Calculated properties

- AgCNS (Pnnm, No. 58), Sb substitutional on S, 1 in 16: DD-PBE0 calculated widest gap near the Fermi level 2.019 eV, calculated gap between filled and empty levels 1.888 eV, net spin moment of the cell 1 μB, largest spin moment on one atom 0.137 μB; vs experiment: AgCNS (C2/c): band gap = 3.4 eV (powder, nanostructure, diffuse reflectance)
- MoS6SnW, neutral vacancy on the S sublattice (next to 1 Sn and 2 W) in a sheet, 27-atom cell: HSE06 calculated widest gap near the Fermi level 0.966 eV, calculated gap between filled and empty levels 0.966 eV
- AcCFN2 (P21/m, No. 11), B substitutional on C, 1 in 6: HSE06 calculated widest gap near the Fermi level 3.434 eV, calculated gap between filled and empty levels 1.196 eV, net spin moment of the cell 1 μB, largest spin moment on one atom 0.318 μB
- CaWO4 (C2/c), Ta substituting for Ca, 1 in 4: SOGGA calculated widest gap near the Fermi level 2.441 eV, calculated gap between filled and empty levels 0.000 eV